We ran PET-OMat-S (machine-learned potential) on Fe2Co2Pd (I4/mmm) and found that its atomic volume is 12 A^3/atom. We ran DFT-PBEsol on Ru4SbAs3S4 (P1) and found that its atomic volume is 16 A^3/atom. When C1 Fe1 Ge2 Mn1 Sc2 (Cm) is calculated with PET-OMat-S (machine-learned potential), the atomic volume is 15 A^3/atom. When inverse Heusler Fe₂CoSi is calculated with MACE-MPA-0 (machine-learned potential), the atomic volume is 11 A^3/atom. When B2 Mo2 Ta1 (P4/mbm) is calculated with DFT-PBEsol, the atomic volume is 12 A^3/atom. When Au1 Ni2 Sn4 (R3̄m) is calculated with DFT-PBEsol, the atomic volume is 19 A^3/atom. We ran DFT-r2SCAN on Co5Al5Ga (Imm2) and found that its atomic volume is 12 A^3/atom. We ran PET-OMat-S (machine-learned potential) on Zr3Fe (P4/mmm) and found that its atomic volume is 19 A^3/atom. In experiments on Zr3Fe (Cmcm), the volume is 20.09 Å³/atom (diffraction). When Cu2 Ge1 Si1 Sr2 (P4mm) is calculated with optPBE-vdW, the atomic volume is 23 A^3/atom. When Pt5 W1 Zn4 (P4/mmm) is calculated with PET-OMat-S (machine-learned potential), the atomic volume is 15 A^3/atom. When Mo1 O2 (Fm3̄m) is calculated with DFT-PBEsol, the atomic volume is 10 A^3/atom. Experimentally, Mo1 O2 (P21/c) has a volume of 10.83 Å³/atom (diffraction). When Ni1 Pd2 Pt1 S8 (C2/m) is calculated with rev-vdW-DF2, the atomic volume is 19 A^3/atom. We ran MACE-MPA-0+D3(BJ) (machine-learned potential) on As2 Be2 Ge2 P1 Sb1 (C2) and found that its atomic volume is 20 A^3/atom. When Ba2SrAg (Pnma) is calculated with DFT-PBEsol, the atomic volume is 44 A^3/atom. When Al3 Ga3 Sr4 (Amm2) is calculated with DFT-HSE06, the atomic volume is 29 A^3/atom. We ran rev-vdW-DF2 on HfPtS4 (C2/m) and found that its atomic volume is 21 A^3/atom. When Cu1 Ir1 (Fddd) is calculated with DFT-PBEsol, the atomic volume is 13 A^3/atom. When C2 Si1 Ti4 (Cmcm) is calculated with DFT (LDA), the atomic volume is 12 A^3/atom. When Ca1 N3 Ti2 (Immm) is calculated with DFT-PBEsol, the atomic volume is 12 A^3/atom. When Sc1 Sn1 Zn1 (Pnma) is calculated with DFT-PBEsol, the atomic volume is 20 A^3/atom. When Co8 V5 (R3̄m) is calculated with PET-OMat-S (machine-learned potential), the atomic volume is 12 A^3/atom. We ran DFT-r2SCAN on Hf8Ni3Ge (P422) and found that its atomic volume is 18 A^3/atom. We ran SOGGA on Ga2 Hf1 Ir4 Ti1 (Cmmm) and found that its atomic volume is 15 A^3/atom. When W2S5O (I4/mmm) is calculated with DFT-r2SCAN, the atomic volume is 23 A^3/atom.